DFT results

ScPdSn (P-62m), -2% uniaxial strain along [0001] by r2SCAN → density of states within about 0.2 eV of the Fermi energy 0.331 states/eV per atom, energy relative to the unstrained structure 1.975 meV atom⁻¹, uniaxial normal stress (compression negative) -1.536 GPa
Lu3Cu3SeS5 (No. 157), +4.5% [1-100]/[11-20] shear strain by SevenNet-0 (machine-learned potential) → energy relative to the unstrained structure 4.379 meV atom⁻¹, shear stress τ 1.552 GPa
Zr6PdBi2 (No. 189) by PBEsol+DMFT → maximum long-time d-shell magnetic moment in the paramagnetic phase 0.000 μ_B, maximum short-time (τ = 0) d-shell moment 0.887 μ_B, quasiparticle mass renormalisation 1.002
TaSn4S6Se4 (No. 156) by rVV10 (remark: without LO-TO splitting) → maximum zone-center phonon frequency (no LO-TO splitting) 328 cm^-1
KIn3Sb2Te2 (P-4m2) by SCAN+rVV10 → E_form -0.39 eV per atom
Li2Ba2AsBi (No. 187) by PBEsol → CBM effective mass 0.34 mₑ
ScInSeTe2 (R3m) by r2SCAN+D3(BJ) → total energy with respect to the R-3m configuration with 0% unlike-atom pairs 9.987 meV atom⁻¹
La2OsRu2Ni (C2/m) by r2SCAN → E_form -0.22 eV per atom
MoTiCSi (No. 160), at 6 GPa by PBEsol → density of states within about 0.2 eV of the Fermi energy 0.792 states/eV per atom, mean Fermi velocity ⟨v_F⟩ 3.557 10⁵ m/s
TiTe3 (No. 123), biaxial ε_∥ = -2%, (110) plane by SevenNet-l3i5 (machine-learned potential) → energy relative to the unstrained structure 9.084 meV atom⁻¹, ⟨σ_∥⟩ (tension positive) -2.812 GPa
Ba3NiO4 (R-3c) by HLE16 → net spin moment 0.25 μ_B/atom
C6H8Br4Hg2N2 (P-1), on the lattice of C6H8Cl4Hg2N2 by rVV10 → G_VRH 6.03 GPa, Hill-averaged Young's modulus 16.74 GPa, ν_VRH 0.389
Ag2PdO2 (No. 71), biaxial ε_∥ = -2%, (010) plane by r2SCAN (remark: without LO-TO splitting) → maximum zone-center phonon frequency (no LO-TO splitting) 490 cm^-1
Nb2V6SiGe3 (C2), on the lattice of Hf2V6SiGe3 by r2SCAN → calculated VBM–CBM gap 0.00 eV
ordered Ca3Sn0.5Si0.5O (No. 123) by SG4 → stiffness matrix element C44 53.20 GPa, ν_VRH 0.175, longitudinal wave velocity of the polycrystalline aggregate 6.277 km/s, transverse wave speed c_T in a polycrystalline solid 3.941 km/s, elastic Debye temperature θ_D 467.0 K
KTlO (No. 12), under uniaxial strain of +1.6% in the [100] direction by PBEsol → average volume per atom 23.2 Å^3/atom [observed: unstrained KTlO (C2/m): volume 23.41 Å³/atom (diffraction)]